- RbAgHfTe3 (P21/m), (010) surface, 6.3 Å film: PET-MAD-S 1.6 (machine-learned potential) specific surface energy 0.46 J/m²
- ZrTe₂ (P3̄m1): PBE+rVV10L theoretical electronic band gap 0.00 eV
- HfVSe₄ (P2/m): PBEsol total magnetic moment per atom 0.19 μ_B/atom
- Li₆ZnCl₈ (Fm3̄m): PBEsol a-axis length 10.16 Å
- sphalerite (ZnS), (110) face, 3.8 Å film: r2SCAN E_vac − E_VBM 6.33 eV [measured: ionisation energy 7.5 eV ((110) face, photoemission)]
- BaClBr (P4/nmm), neutral Brᵢ, 24-atom cell: PBE (remark: doubtful) total spin moment ms of the cell 0.333 μB, maximum spin magnetic moment on a single atom 0.113 μB
- ZnO(101̄0), 8.5 Å film: PBE0@PBE theoretical electronic band gap 3.35 eV [measured: bulk ZnO (hexagonal, P63mc): band gap 3.3 eV]
- MgIn₂(010) (C2/m), 8.7 Å film: r2SCAN+D3(BJ) WF 4.04 eV